beta-CsPbI3 / DFT (PBEsol) / calculated min. direct gap: 1.469 eV
orthorhombic ordered AlP0.25As0.75 (Pmm2, No. 25), biaxial ε∥ = +1%, (001) plane / DFT (PBEsol) / calculated min. direct gap: 1.228 eV
AlN (Fm-3m), -2% biaxial strain in the (001) plane / DFT (PBEsol) (remark: without LO-TO splitting) / top zone-centre optical mode: 562 cm^-1; vs measured: AlN (F-43m): highest zone-centre phonon 646 cm⁻¹ (film, infrared spectroscopic ellipsometry)
NaCl-type TlI, (001)-plane biaxial strain: +1%, cell clamped out of plane / DFT (PBE) / lowest optical phonon frequency at Γ (imaginary shown as negative): 35.93 cm^-1 / average high-frequency dielectric constant: 5.375; vs measured: unstrained TlI (Cmcm): electronic permittivity 7.7 (square of refractive index, labelled sodium D line)
Cu2NF (P-4m2) / DFT (PBEsol) / mean atomic volume: 11.5 Å3/atom
trigonal ordered Sn0.25Si0.75O2 (P3m1, No. 156), lattice fixed to that of GeSi3O8 / HSE06 hybrid DFT / calculated energy band gap: 5.64 eV
tetragonal Ba2TiRuO6 (P4/mmm, No. 123) / SevenNet-0 (machine-learned potential) / formation energy per atom: -2.46 eV atom⁻¹
orthorhombic ordered Ga0.75Al0.25Sb (Amm2, No. 38), +2% strain applied along the [010] axis / DFT (PBE) / energy difference ΔE with respect to the unstrained lattice: 2.726 meV per atom / uniaxial normal stress (compression negative): 1.405 GPa
BeZn4S5 (I-4m2) / PET-OMAD-S (machine-learned potential) / Voigt–Reuss–Hill shear modulus: 38.19 GPa / polycrystalline Young's modulus (Hill): 98.69 GPa / c11: 137.3 GPa / c12: 34.15 GPa / c13: 63.42 GPa / c33: 115.3 GPa
cubic GeTiO4 (F-43m, No. 216) / r2SCAN meta-GGA (remark: doubtful: it includes the strain energy of another functional's geometry) / formation energy per atom: -2.44 eV atom⁻¹
Na3NbO8 (I-42m) / DFT (PBEsol) / formation energy per atom: -1.42 eV atom⁻¹
monoclinic CrNbS2Se2 (P2/m, No. 10) / DFT-LDA / total magnetic moment per atom: 0.37 μB/atom
tetragonal ordered Hf0.5Zr0.5GeO4 (I-4, No. 82), biaxial ε∥ = +3%, (001) plane / DFT (PBE) / mean atomic volume: 11.0 Å3/atom
fcc Fe (Fm-3m) / DFT (PBE) (remark: not the ground state) / DOS within ~0.2 eV of EF: 1.480 states/eV per atom / average band velocity magnitude at EF: 3.774 10⁵ m/s / spin polarization near the Fermi level: 14.83 % / Voigt–Reuss–Hill shear modulus: 138.6 GPa / polycrystalline Young's modulus (Hill): 341.1 GPa / c11: 334.9 GPa; vs measured: Young's modulus 120 GPa (austenite (fcc), 1185 K, dynamic technique), C11 154 GPa (γ (fcc), single crystal, 1428 K, adiabatic, approximate); Fe (Im-3m): shear modulus 81.6 GPa (293 K, soft)
monoclinic LuScTa2O8 (P2, No. 3) / DFT (PBEsol) / shortest center-to-vertex distance in the O coordination polyhedron: 1.893 angstrom / maximum distance from O to its first-shell neighbors: 2.245 angstrom
anti-K2NiF4-type Ba4Sb2O, -1.5% strain applied along the [110] axis / r2SCAN meta-GGA / mean atomic volume: 36.2 Å3/atom; vs measured: unstrained Ba4Sb2O (I4/mmm): volume 33.55 Å³/atom (diffraction)
orthorhombic NiPdGe2 (Pmn2_1, No. 31), biaxial ε∥ = -4.5%, (001) plane / DFT (PBEsol) / DOS within ~0.2 eV of EF: 0.383 states/eV per atom / energy difference ΔE with respect to the unstrained lattice: 42.25 meV per atom / average in-plane normal stress (+ tensile, − compressive): -9.998 GPa
rhombohedral ordered In0.5Ga0.25Al0.25P (R3m, No. 160), external pressure of 2 GPa / GFN1-xTB (tight binding) / mean atomic volume: 23.3 Å3/atom
monoclinic HfTi2SiO8 (C2/m, No. 12), biaxial ε∥ = -2%, (001) plane / DFT (PBE) / calculated min. direct gap: 1.960 eV
CaMg2As2 (P-3m1), +1.6% biaxial strain in the (0001) plane / GW (G0W0 from PBE) / calculated energy band gap: 1.87 eV
Ga5P2As3 (I-4m2), -0.8% biaxial strain in the (001) plane / GFN1-xTB (tight binding) / mean atomic volume: 23.1 Å3/atom
tetragonal ordered Sc0.5Al0.5N (P4/mmm, No. 123) / PW91 / mean atomic volume: 10.2 Å3/atom
GeTe, nanosheet, biaxially strained in plane by +0.5% / HSE03 / calculated energy band gap: 0.84 eV
monoclinic ScAl5N6 (C2/m, No. 12), +1% strain applied along the [010] axis / HSE06 hybrid DFT / calculated energy band gap: 3.89 eV